crystal, space group, system, theory, calculated band-gap energy [eV], experimental value
ScAuSi(11-20) surface, P-6m2, 6.3 Å film, DFT-HSE06, 0.00, -
Si2GeSn(100) surface, P2/m, "6.7 Å film, hydrogen-capped", DFT-HSE06, 0.96, -
CoNi2Cu(11-20) surface, R-3m, 3.7 Å film, PBEsol+DMFT, 0.00, -
AgBr3(11-20) surface, R-3m, 12.5 Å film, HSEsol, 1.37, -
Co2Pt2Cu(010) surface, Imm2, 7.2 Å film, DFT-PBEsol, 0.00, -
YZrSb, I4/mmm, -, DFT-r2SCAN, 0.00, -
CdGaNO, Pca2_1, -, LAK, 1.10, -
Zr3Ti3CoSeS, P-6, -, DFT-HSE06, 0.00, -
Hf5S6Se4, C2/m, "two-dimensional crystal, 2 layers", optB88-vdW, 1.01, "bulk HfS1.2Se0.8 (alloy, CdI2-type layered hexagonal, P-3m1): band gap 1.66 eV (300 K, optical absorption)"
La2Sb, I4/mmm, "(100) surface, 6.9 Å film", WC, 0.00, "bulk La2Sb (I4/mmm): band gap 0 eV (a metal, no gap)"
LaNi2SnP, P4/nmm, -, HSEsol, 0.00, -
B3PN2, Cmcm, -, evGW0@r²SCAN, 1.86, -